Computed values

When BaGaGeF [P4/nmm] is calculated with SCAN, the calculated E_gap is 0.00 eV. When LaRh2Si2 [I4/mmm] (on the lattice of URh2Si2) is calculated with HSE06 hybrid DFT, the calculated E_gap is 0.00 eV. We ran HSE06+D3 on SiI3At [Pmn21] and found that its calculated E_gap is 3.29 eV. When Pb4SrTe5 [R-3m] (+1.6% biaxial strain in the (0001) plane) is calculated with SCAN, the calculated E_gap is 1.17 eV. When ScOF [R-3m] is calculated with DD-RSH-CAM, the calculated E_gap is 8.24 eV. When AgInSe2 [P3m1] is calculated with WC, the calculated E_gap is 0.00 eV. As measured, AgInSe2 (chalcopyrite, I-42d) has a band gap of 1.24 eV. When In2Al2STe3 [P3m1] is calculated with r2SCAN+D3(BJ), the calculated E_gap is 0.84 eV. When C3H3BrN2S3 [P21/m] is calculated with rVV10, the calculated E_gap is 1.38 eV. We ran HSE06+D3(BJ) on C2N2Se [Cmce] (at 6 GPa) and found that its calculated E_gap is 4.11 eV. We ran evGW0@r2SCAN on Ge4Se3Te [Pm] and found that its calculated E_gap is 0.77 eV. When C8H10FNO [P-1] is calculated with evGW@r2SCAN, the calculated E_gap is 6.45 eV. We ran GGA-PBEsol on InGa4N5 [Cm] and found that its calculated E_gap is 1.02 eV. In the lab, InGa4N5 (alloy, P63mc) shows a band gap of 2.66 eV (film, 45 nm, band-edge photoluminescence peak). We ran GW (G0W0 from HSE06) on TlAlPAs [Pmm2] (on the lattice of InAlPAs) and found that its calculated E_gap is 1.03 eV. When CaB2S4 [I4/m] is calculated with r2SCANh, the calculated E_gap is 3.81 eV. We ran HSE06 hybrid DFT on Rb4Al5In [Imm2] (under biaxial strain of -1% in the (001) plane) and found that its calculated E_gap is 0.31 eV. We ran HSE06 hybrid DFT on Rb2FeO4 [Cmcm] (spins ferromagnetic) and found that its calculated E_gap is 3.15 eV.